Q: What does r2SCAN give for Ge2SiC [Cm] (+4.5% [001] uniaxial strain)?
A: The longest center-to-vertex distance in the Si coordination polyhedron is 2.508 angstrom and the average transverse strain is -1.100 %.

Task: estimate the PBEsol result for a 2D slab of NbSnSe2Te2 (remark: doubtful).
Answer: WF 4.97 eV

Q: What does GFN1-xTB (tight binding) give for wolfram?
A: The bulk modulus is 285 GPa.
Experimentally, it has a bulk modulus of 311 GPa (293 K).

Q: What does HSE06@PBE give for ilmenite-type zinc metagermanate (under biaxial strain of +1% in the (10-10) plane, other dimensions fixed)?
A: The calculated lowest direct bandgap is 3.869 eV.

Task: estimate the r²SCAN+D3(BJ) result for NbTiS4 [P-3m1].
Answer: crystallographic density D_x 3.904 g/cm3, ⟨d_NN⟩ 2.443 angstrom, lattice parameter along the a axis 3.385 angstrom, unit-cell edge length c 11.54 angstrom and average distance from the Ti site to its 6 nearest neighbors 2.412 angstrom

Q: What does LDA give for PtCoB2 [I-4m2] (biaxially strained by +1% in the (001) plane)?
A: The electronic DOS in a window of about ±0.2 eV centered on the Fermi energy is 0.266 states/eV per atom.

Task: estimate the PBE+D3(BJ) result for BiSbTe3 [R3m] (remark: without LO-TO splitting).
Answer: top zone-centre optical mode 158 cm⁻¹
Experimentally, BiSbTe3 (alloy, R-3m) has a highest zone-centre phonon of 155.5 cm⁻¹ (Raman).

Q: What does GFN1-xTB (tight binding) give for WMoSe4 [P-6m2] (+1.6% biaxial strain in the (0001) plane) (remark: doubtful: it relaxed to a cell whose proportions differ from the given one's by over 8%; without LO-TO splitting)?
A: The top zone-centre optical mode is 298 cm⁻¹.

Task: estimate the PBE+D3(BJ) result for ordered AlAs0.5Sb0.5 [P-4m2].
Answer: bulk modulus 62 GPa

Q: What does r2SCAN give for BaHfIr6Si4 [P6/mmm] (remark: doubtful: it includes the strain energy of another functional's geometry)?
A: The enthalpy of formation is -0.65 eV/atom.

Q: What does MACE-MPA-0+D3(BJ) (machine-learned potential) give for potassium bismuth disulfide [R-3m]?
A: The V/N is 26.6 A^3/atom.
Experiment gives it a volume of 27.18 Å³/atom (293 K, diffraction).

Q: What does EAM (force field) give for W5Mo2 [C2/m] (-0.8% biaxial strain in the (010) plane)?
A: The V/N is 15.7 A^3/atom.